Task: estimate the r2SCAN result for In3P2As [Immm].
Answer: cell volume per atom 21.5 Å³ per atom

Task: estimate the MEAM (force field) result for Al₄Co₃ [No. 139] (biaxially strained by +0.75% in the (001) plane) (remark: doubtful: it relaxed to a cell whose proportions differ from the given one's by over 8%).
Answer: E(ε) − E(0) 1.011 meV per atom and average in-plane stress (tensile positive) 1.709 GPa

Task: estimate the HSE06 result for MoPt5 [P-62m].
Answer: theoretical electronic band gap 0.00 eV

Q: What does r²SCAN+D3(BJ) give for romarchite (OSn) (uniaxial [110] strain of -1.2%)?
A: The electronic density of states near the Fermi level (within about 0.2 eV) is 0.033 states/eV per atom, the E(ε) − E(0) is 1.535 meV per atom and the longitudinal stress in uniaxial tension (+) or compression (−) is -2.324 GPa.

Q: What does r2SCAN give for AlBaGa₂Zn [No. 119]?
A: The electronic density of states near the Fermi level (within about 0.2 eV) is 0.326 states/eV per atom.

Task: estimate the BEEF-vdW result for HfPd₂Se₃Te₃ [No. 156] (at the lattice parameters of PtPd₂Te₃Se₃).
Answer: theoretical electronic band gap 0.00 eV

Task: estimate the r2SCAN result for PtNi4 [Immm].
Answer: electronic density of states near the Fermi level (within about 0.2 eV) 1.210 states/eV per atom, spin polarization P close to the Fermi level -73.76 % and largest atomic spin magnetic moment 0.796 μ_B

Q: What does LDA give for MgO?
A: The Voigt-Reuss-Hill Poisson ratio ν_VRH is 0.188, the v_L (polycrystal) is 9.769 km s⁻¹, the aggregate shear-wave velocity V_S is 6.053 km s⁻¹ and the Debye temperature from elastic constants is 954.4 K.
Measurements on MgO (Fm-3m) find a Poisson's ratio of 0.173 (treated as isotropic solid), a longitudinal speed of sound of 9.699 km/s (rock salt, 298 K, Hill average of single-crystal elastic constants, ultrasonic pulse), a transverse speed of sound of 6.041 km/s (periclase, 298 K, isotropic average from single crystal, ultrasonic interferometry) and a Debye temperature of 950 K (from elastic constants, approximate value).

Q: What does PBEsol give for Pb₄SeSnTe₄ [No. 139]?
A: The cell volume per atom is 32.2 Å³ per atom.

Task: estimate the HSE06 result for As₅Ga₆P [No. 5] (uniaxial [100] strain of +3%).
Answer: theoretical E_g (direct) 1.272 eV, hole eff. mass (directional harmonic avg.) 0.142 mₑ, E(ε) − E(0) 6.797 meV per atom and longitudinal stress in uniaxial tension (+) or compression (−) 3.237 GPa

Task: estimate the r2SCAN result for Al₂Mg₃O₆ [No. 160].
Answer: ΔH_f -2.99 eV atom⁻¹

Task: estimate the WC result for Ge₇Se₆Te [No. 12] (at 3 GPa).
Answer: theoretical electronic band gap 0.00 eV

Q: What does r2SCAN give for ScIn2YN4 [Pmm2]?
A: The cell volume per atom is 16.0 Å³ per atom.

Q: What does PBEsol give for Ni₃O₄Sr [No. 65] (at the lattice parameters of SrCu₃O₄)?
A: The electronic density of states near the Fermi level (within about 0.2 eV) is 0.623 states/eV per atom, the spin polarization P close to the Fermi level is -70.21 % and the largest atomic spin magnetic moment is 0.980 μ_B.

Task: estimate the MACE-MPA-0 (machine-learned potential) result for In₃PSb₂ [No. 123].
Answer: ΔH_f 0.17 eV atom⁻¹

Task: estimate the optB88-vdW result for Au3AsSeS2 [Cm].
Answer: cell volume per atom 23.3 Å³ per atom

Q: What does LAK give for As₃Ga₄N [No. 221] (remark: doubtful)?
A: The electronic density of states near the Fermi level (within about 0.2 eV) is 0.468 states/eV per atom.

Task: estimate the r2SCAN result for CaO₄S [No. 88].
Answer: conduction-band effective mass 1.23 mₑ

Task: estimate the optB88-vdW+U result for IrMoO₉Ti [No. 99].
Answer: electronic density of states near the Fermi level (within about 0.4 eV) 0.476 states/eV per atom, spin polarization P close to the Fermi level 9.43 % and largest atomic spin magnetic moment 0.386 μ_B

Task: estimate the r2SCAN result for Sc5In4Ge [P4/mmm].
Answer: density 5.803 g/cm3, ⟨d_NN⟩ 3.063 Å, lattice constant a 3.209 Å, unit-cell parameter c 21.02 Å and ⟨d_NN⟩ (Ge site, 12-fold coordination) 3.005 Å

Q: What does r2SCAN give for Co₄IrNi₂ [No. 160] (biaxially strained by -1% in the (0001) plane)?
A: The strain perpendicular to the (0001) plane is 0.599 %.

Q: What does HSEsol give for Yb4Sb2O [I4/mmm] (on the lattice of Eu4Sb2O) (remark: 4f levels left out)?
A: The theoretical electronic band gap is 1.16 eV.

Q: What does HISS give for Fe₄O₁₃Sb₅ [No. 2] (remark: not the ground state)?
A: The theoretical electronic band gap is 2.87 eV.

Q: What does r2SCAN give for Ca2CoPO6 [Fm-3m]?
A: The spin polarization P close to the Fermi level is -100 % and the largest atomic spin magnetic moment is 2.974 μ_B.

Q: What does PET-OMat-S (machine-learned potential) give for beta-Ge₂Mo?
A: The cell volume per atom is 15.4 Å³ per atom.
Experimentally, Ge2Mo (Pnma) has a volume of 15.65 Å³/atom (diffraction).

Q: What does PBEsol give for CeCO [C2/m]?
A: The ⟨d_NN⟩ (Ce site, 4-fold coordination) is 2.335 Å.

Q: What does PET-OMat-S (machine-learned potential) give for AgCo₃Ir₂ [No. 156]?
A: The Voigt–Reuss–Hill shear modulus is 85.49 GPa, the VRH Young's modulus is 221.5 GPa, the elastic modulus C11 is 359.4 GPa, the elastic modulus C12 is 135.0 GPa, the elastic modulus C13 is 89.79 GPa and the elastic modulus C33 is 293.1 GPa.

Task: estimate the HSE06 result for PtRu [No. 221] (at the lattice parameters of RuAl).
Answer: theoretical electronic band gap 0.00 eV

Task: estimate the LDA result for AuCuFePt [No. 119].
Answer: net magnetization 0.86 μ_B/atom

Task: estimate the PET-OMat-S (machine-learned potential) result for Cu₂SnTe₃ [No. 9] (ordered, space group P1).
Answer: relative energy E_rel (reference: Imm2 ordering) 0.641 meV per atom

Task: estimate the PBEsol result for BaCuZn3 [Pm-3m] (remark: without LO-TO splitting).
Answer: top zone-centre optical mode 269 cm-1

Task: estimate the PBEsol+DMFT result for Co₃Ga₄Mn [No. 123].
Answer: max. long-lived d moment (PM state) 2.377 μ_B and largest instantaneous d-shell magnetic moment 2.864 μ_B